{"compound": "tin nitride", "space_group": "I-43d", "method": "PBEsol", "remark": "without LO-TO splitting", "highest optical phonon frequency at Γ [cm-1]": 665}
{"compound": "LiAg2", "space_group": "P-3m1", "method": "PET-OMat-S (machine-learned potential)", "remark": "without LO-TO splitting", "highest optical phonon frequency at Γ [cm-1]": 359}
{"compound": "BST50", "space_group": "Fm-3m", "system": "under uniaxial strain of +1.5% in the [111] direction", "method": "CHGNet 0.3.0 (machine-learned potential)", "remark": "without LO-TO splitting", "highest optical phonon frequency at Γ [cm-1]": 756}
{"compound": "NaLiAl2Se4", "space_group": "C2221", "method": "PBEsol", "remark": "without LO-TO splitting", "highest optical phonon frequency at Γ [cm-1]": 403}
{"compound": "B2 BeNi", "method": "PBEsol", "remark": "without LO-TO splitting", "highest optical phonon frequency at Γ [cm-1]": 501}
{"compound": "PbSnSb2", "space_group": "R3m", "method": "PET-OMAD-S+D3(BJ) (machine-learned potential)", "remark": "without LO-TO splitting", "highest optical phonon frequency at Γ [cm-1]": 193}
{"compound": "zinc", "space_group": "P6/mmm", "method": "PBE", "remark": "without LO-TO splitting", "highest optical phonon frequency at Γ [cm-1]": 182, "measured": "Zn (hcp, P63/mmc): highest zone-centre phonon = 4.57 THz (80 K, Γ3+ mode)"}
{"compound": "ordered Ge0.125Si0.875", "space_group": "P-43m", "method": "GFN1-xTB (tight binding)", "remark": "without LO-TO splitting", "highest optical phonon frequency at Γ [cm-1]": 437}
{"compound": "Pt3S4", "space_group": "Fd-3m", "method": "PBEsol", "remark": "without LO-TO splitting", "highest optical phonon frequency at Γ [cm-1]": 436}
{"compound": "Be2Ge", "space_group": "Fm-3m", "system": "+2.25% equibiaxial strain in (110), other strain components zero", "method": "MACE-MPA-0 (machine-learned potential)", "remark": "without LO-TO splitting", "highest optical phonon frequency at Γ [cm-1]": 371}
{"compound": "ScGa2AlO6", "space_group": "R3", "method": "MACE-MPA-0 (machine-learned potential)", "remark": "without LO-TO splitting", "highest optical phonon frequency at Γ [cm-1]": 656}
{"compound": "chalcopyrite zinc germanium arsenide", "system": "under uniaxial strain of +0.5% in the [001] direction", "method": "PBE", "remark": "without LO-TO splitting", "highest optical phonon frequency at Γ [cm-1]": 256, "measured": "unstrained ZnGeAs2 (I-42d): highest zone-centre phonon = 276 cm⁻¹ (room-temperature micro-Raman)"}
{"compound": "RuPtGeSi", "space_group": "P2_1", "method": "PET-OMat-S (machine-learned potential)", "remark": "without LO-TO splitting", "highest optical phonon frequency at Γ [cm-1]": 296}
{"compound": "NaMoSO", "space_group": "R3m", "method": "PET-OMAD-S (machine-learned potential)", "remark": "without LO-TO splitting", "highest optical phonon frequency at Γ [cm-1]": 497}
{"compound": "PbGeSi4N8", "space_group": "F-43m", "method": "GFN1-xTB (tight binding)", "remark": "without LO-TO splitting", "highest optical phonon frequency at Γ [cm-1]": 804}
{"compound": "magnesium oxide", "space_group": "P4_2/mnm", "method": "BLYP", "remark": "without LO-TO splitting", "highest optical phonon frequency at Γ [cm-1]": 597, "measured": "MgO (rocksalt, Fm-3m): highest zone-centre phonon = 396.5 cm⁻¹ (single crystal, 295 K, infrared reflectance)"}